Calculated properties

crystal	space group	case	experiment	theory	remark	calculated band gap E_g [eV]
Br1 Cl5 Cs2 Si1	I4mm, No. 107	-	-	HSE06 hybrid DFT	-	4.33
As4S2TeSeCl4	Cm	-	-	rev-vdW-DF2	doubtful: it relaxed to a cell whose proportions differ from the given one's by over 8%	0.83
C3 Ti1 V3	R3m, No. 160	-3% (0001) biaxial strain	-	r2SCAN meta-GGA	-	0.00
RuBi2O6	C2/m	-1.6% biaxial strain in the (100) plane	-	DFT (PBEsol)	-	0.00
Si2PN3	P21	-	-	GW (G0W0@HSE06)	-	3.34
Pb5 S5 Sn1 Te1	P3m1, No. 156	-1.5% (0001) biaxial strain	-	HSE06 hybrid DFT	-	0.23
N5 W1 Zr4	R-3m, No. 166	-	-	DFT (PBEsol)	-	0.00
Be2 P3 Sb1 Si2	C2, No. 5	-	-	SCAN+rVV10	-	0.94
Ca1 O6 Sr5	C2/m, No. 12	(010)-plane biaxial strain: -3%, cell clamped out of plane	-	v2-sregTM	-	3.16
tetragonal potassium niobium oxide	-	-	-	HSE06 hybrid DFT	-	2.95
Nb1 Pt1 Ta1	Fmmm, No. 69	cell parameters taken from TaNbNi	-	r²SCAN-L	-	0.00
niobium arsenide	I41md, No. 109	cell parameters taken from NbP	unstrained NbAs (I41md): band gap 0 eV (a metal, no gap)	WC	-	0.00
C10H18Br2N4S2Sn	P-1, No. 2	under an applied pressure of 1.5 GPa	-	TM	-	3.59
Ca4 N4 Ti1	P-1, No. 2	-2% uniaxial strain parallel to [001]	-	r2SCAN meta-GGA	-	1.95
As7 B3 Ga4	R3m, No. 160	-2% (0001) biaxial strain	-	HSE06 hybrid DFT	-	0.97
pyrite-type TiO2	Pa-3	-	TiO2 (I41/amd): band gap 3.4 eV	GW (G0W0@PBEsol)	-	2.77
Co4 Cu1 Fe1 Pt6	Pmm2, No. 25	-	-	DFT (PBEsol)	-	0.00
H1 I2 Lu1	P63/mmc, No. 194	+1.6% uniaxial strain parallel to [11-20]	-	HSE06+D3	-	3.77
Be2Cd3SSe4	I-4m2	-	-	GW (G0W0@PBEsol)	-	1.81
Ni1 Pd1 Se4 Sr2	C2/m, No. 12	-	-	HSE06 hybrid DFT	-	1.00
F8 Tl1 V1	Amm2, No. 38	-1% uniaxial strain parallel to [001]	-	GW (G0W0@r²SCAN)	-	4.07
lanthanum antimonide	P4/mmm, No. 123	cell parameters taken from PuSb	unstrained LaSb (NaCl type, Fm-3m): band gap 0 eV (a metal, no gap)	HSE06 hybrid DFT	doubtful: it relaxed to a cell whose proportions differ from the given one's by over 8%	0.00
Cd1 Cl12 Cs4 Sc2	R-3m, No. 166	-	-	B3LYP	-	5.31
Al2 Ba1 O6 Ti1	R32, No. 155	-	-	B3PW91	-	3.29